Benchmark for C6H16Cl4N2O4Pd (P-1)

Volume. In the lab it is 11.65 Å³/atom (296 K, diffraction). Calculations give 10.91 Å³/atom with r²SCAN+rVV10.